First-principles data

inverse perovskite InTi3N (uniaxial strain ε = -1.6% along [001]) was studied in SevenNet-l3i5+D3(BJ) (machine-learned potential), where its V/N equals 14.3 Å³/atom. tetragonal Fe3B (space group I-42m, #121) was studied in MACE-MPA-0 (machine-learned potential), where its V/N equals 9.7 Å³/atom. In experiments on TlF (Pbcm), the volume is 21.68 Å³/atom (diffraction). orthorhombic TlF (space group Pbcm, #57) was studied in r2SCAN+rVV10, where its V/N equals 20.4 Å³/atom. Within r2SCAN meta-GGA, NbW (space group Amm2) (-1.6% uniaxial strain along [001]) is found to have a V/N of 16.8 Å³/atom. Within MACE-MPA-0 (machine-learned potential), monoclinic Sn5CdTe6 (space group C2/m, #12) (under biaxial strain of +2% in the (001) plane) is found to have a V/N of 32.6 Å³/atom. Measurements on Au2U (P-3m1) find a volume of 20.30 Å³/atom (diffraction). Within DFT (PBEsol), orthorhombic Au2U (space group Cmmm, #65) is found to have a V/N of 19.5 Å³/atom. U2PN2 (space group I4/mmm) was studied in r2SCAN meta-GGA, where its V/N equals 16.6 Å³/atom. tetragonal RuW2 (space group I4/mmm, #139) was studied in DFT (PBEsol), where its V/N equals 15.1 Å³/atom. Within DFT (PBEsol), orthorhombic Mo4WNb2 (space group Fmm2, #42) (uniaxial strain ε = +1.2% along [010]) is found to have a V/N of 16.0 Å³/atom. Experiment gives unstrained SrZrO3 (Pnma) a volume of 13.79 Å³/atom (diffraction). SrZrO3 (space group Pnma) (+1% biaxial strain in the (100) plane) was studied in DFT (PBEsol), where its V/N equals 13.8 Å³/atom. La4Ni8AgPdSb6 (space group I-42m) was studied in SevenNet-0 (machine-learned potential), where its V/N equals 19.8 Å³/atom. In the lab, GaAgSe2 (I-42d) at ambient pressure shows a volume of 24.26 Å³/atom (diffraction). Within r2SCAN meta-GGA, chalcopyrite GaAgSe2 (pressure: 4 GPa) is found to have a V/N of 23.4 Å³/atom. orthorhombic InAuCuPd (space group Pmmm, #47) was studied in DFT (PBEsol), where its V/N equals 15.7 Å³/atom. Within DFT (PBEsol), cubic In2Y6N (space group Fm-3m, #225) is found to have a V/N of 24.5 Å³/atom. When unstrained MgTe (P63mc) is measured, the volume is 33.00 Å³/atom (diffraction). Within DFT (PBEsol), NiAs-type MgTe (space group P63/mmc) (+4.5% biaxial strain in the (0001) plane) is found to have a V/N of 27.4 Å³/atom. Experiment gives unstrained WFeO4 (P2/c) a volume of 11.25 Å³/atom (diffraction). ferberite (WFeO4) (space group P2/c, #13) (under biaxial strain of +0.75% in the (001) plane) was studied in DFT (PBEsol), where its V/N equals 10.9 Å³/atom. orthorhombic Zn5MgO6 (space group C222, #21) was studied in rigid-ion Morse (force field), where its V/N equals 11.7 Å³/atom. As measured, unstrained CoFe (Pm-3m) has a volume of 11.66 Å³/atom (diffraction). Within EAM (force field), CoFe (space group C2/m) (+1.5% biaxial strain in the (001) plane) (remark: doubtful: this method may have relaxed the cell to another structure than the given one) is found to have a V/N of 11.1 Å³/atom. Within r2SCAN meta-GGA, Ta3VRh2 (space group Fmm2) is found to have a V/N of 16.4 Å³/atom. Within r2SCAN meta-GGA, Ti3Ni5Al2 (space group P4/mmm) is found to have a V/N of 12.8 Å³/atom. Within SevenNet-0 (machine-learned potential), monoclinic TiMgGe2O7 (space group C2, #5) is found to have a V/N of 12.0 Å³/atom. tetragonal MoIn2O6 (space group I-42m, #121) was studied in PET-OMAD-S (machine-learned potential), where its V/N equals 12.9 Å³/atom. Within rev-vdW-DF2, 2H-WTe2 is found to have a V/N of 25.6 Å³/atom. Within DFT (PBEsol), trigonal PtAl2Fe9 (space group P-3m1, #164) is found to have a V/N of 11.8 Å³/atom. Within r2SCAN+D3(BJ), MoSSe (space group Pm) is found to have a V/N of 19.2 Å³/atom. As measured, unstrained C7H5NO5 (P-1) has a volume of 9.91 Å³/atom (120 K, diffraction). Within r2SCAN+D3(BJ)-ATM, triclinic C7H5NO5 (space group P-1, #2) (under biaxial strain of +0.75% in the (001) plane) is found to have a V/N of 9.7 Å³/atom. Within LAK, tetragonal CdPdCs2Br6 (space group I4/mmm, #139) is found to have a V/N of 34.9 Å³/atom. orthorhombic AgHfLaN (space group Cmcm, #63) was studied in DFT (PBEsol), where its V/N equals 18.6 Å³/atom. Within DFT (PBEsol), rhombohedral TlTiBr6 (space group R-3, #148) is found to have a V/N of 29.1 Å³/atom. Within r2SCAN+rVV10, trigonal Pt3S2Se2Te2 (space group P3m1, #156) (uniaxial strain ε = -1.5% along [11-20]) is found to have a V/N of 21.8 Å³/atom. When Pt2Ta (Cmcm) is measured, the volume is 15.90 Å³/atom (diffraction). Within PET-OMat-S (machine-learned potential), orthorhombic Pt2Ta (space group Immm, #71) is found to have a V/N of 16.1 Å³/atom. Within DFT (PBEsol), trigonal IrNa2F6 (space group P-31m, #162) is found to have a V/N of 13.5 Å³/atom.